Computed values

crystal, space group, case, theory, remark, result, experiment
ZnS, P3m1, -, r2SCAN, -, V/N 19.6 Å^3/atom, "ZnS (10-layer polytype, P63mc): volume = 19.76 Å³/atom (diffraction)"
tetragonal ZrTa₂Fe₃, "P4/mmm, #123", -, TPSS, -, "near-Fermi-level density of states (DOS, window half-width ≈ 0.2 eV) 0.732 states/eV per atom; spin polarization ratio near the Fermi energy 62.07 %; maximum site-projected spin moment 1.013 μB", -
AlNbO4, P21212, +1% biaxial strain in the (100) plane, evGW0@r²SCAN, -, calculated minimum direct energy gap 4.427 eV, -
monoclinic Cr₂Pd₃Pt₅, "Pm, #6", ferromagnetic (001) planes stacked antiferromagnetically, OFR2, -, V/N 14.5 Å^3/atom, -
triclinic C₁₀H₇F₂N₃O, "P-1, #2", at p = 1.5 GPa, PBEsol+D3, -, hole effective mass (harmonic mean over directions) 2.068 m₀, -
Ti2WCo6Ni3, R3m, -, PBEsol, -, lowest ω_opt(Γ) (< 0 if imaginary) 127.2 cm⁻¹, -
monoclinic LiSeAsS, "Cm, #8", ε_biax = -1% in the (100) plane, SCAN, -, V/N 20.2 Å^3/atom, -
triclinic C₁₈H₁₂N₂Se₂, "P-1, #2", at p = 4 GPa, rVV10, -, longest C bond length in the first coordination shell 1.438 angstrom; ΔV/V0 -13.71 %, -
orthorhombic perovskite YScO₃, -, under uniaxial strain of +1.5% in the [100] direction, r2SCAN, -, optical transition energy (median) 8.811 eV; E(ε) − E(0) 2.186 meV/atom; uniaxial stress σ (positive in tension) 3.971 GPa, -
brookite TiO2, Pbca, -, GFN1-xTB (tight binding), doubtful, CBM effective mass 2.81 m₀, "TiO2 (anatase, I41/amd): electron mass = 1 m_e (smallest effective mass, slightly oxygen-deficient)"
Ag2ZnSiSSe3, Cm, -, MACE-MPA-0 (machine-learned potential), -, bulk modulus B0 49 GPa, -
monoclinic ScS₂, "C2/m, #12", -, MACE-MPA-0 (machine-learned potential), -, GH 28.62 GPa; E_VRH 75.86 GPa; Poisson's ratio (Voigt–Reuss–Hill average) 0.325; longitudinal sound velocity vl (polycrystalline) 6.046 km s⁻¹; polycrystalline transverse sound velocity 3.076 km s⁻¹; θD from elastic constants 378.3 K, -